First-principles data

Task: estimate the DFT (PBEsol) result for AgAu₄Nb (P4/mmm).
Answer: volume 16.9 Å³/atom

Q: What does DFT-LDA give for InGaSe3 (R3m) (remark: doubtful: it includes the strain energy of another functional's geometry)?
A: The energy of formation is -0.53 eV/atom.

Q: What does SevenNet-l3i5 (machine-learned potential) give for Ti₂LiNaS₄ (P2₁/m) (m/n superlattice, m = 2, n = 2)?
A: The energy of formation is -1.39 eV/atom.

Q: What does HISS give for wolframite-type WMgO₄?
A: The computed band gap is 5.72 eV.
In the lab, it shows a band gap of 4.95 eV (77 K, excitation threshold of thermally stimulated luminescence).

Q: What does HSE06 hybrid DFT give for CdFrAs (P6̄m2)?
A: The elastic constant C44 is 9.73 GPa, the highest zone-centre vibration of the computed cell is 184.8 cm⁻¹, the Poisson's ratio (Hill average) is 0.248, the longitudinal speed of sound in a polycrystal is 2.754 km/s, the transverse speed of sound in a polycrystal is 1.594 km/s and the elastic Debye temperature is 158.6 K.

Q: What does MS2 give for Cd2HgSe2Te (Imm2) (remark: doubtful: it includes the strain energy of another functional's geometry)?
A: The energy of formation is -0.40 eV/atom.

Task: estimate the r2SCAN meta-GGA result for ScRbSeS (Pc) (m/n superlattice, m = 2, n = 2).
Answer: volume 26.0 Å³/atom

Task: estimate the OFR2 result for Sn₂GaZr (I4/mmm) (remark: doubtful: it includes the strain energy of another functional's geometry).
Answer: energy of formation -0.22 eV/atom

Task: estimate the SOGGA result for hcp Ni.
Answer: volume 10.3 Å³/atom
When Ni (Fm-3m) is measured, the volume is 10.94 Å³/atom (diffraction).

Task: estimate the PBEsol+DMFT result for MoAs₂ (P6₃/mmc).
Answer: computed band gap 0.00 eV
Measurements on MoAs2 (C2/m) find a band gap of 0 eV (a metal, no gap).

Task: estimate the DFT (PBEsol) result for TmNaS₂ (R3̄m).
Answer: computed band gap 0.00 eV

Task: estimate the r2SCAN meta-GGA result for Ag₂TiHf (P4mm) (m/n superlattice, m = 1, n = 1).
Answer: volume 18.4 Å³/atom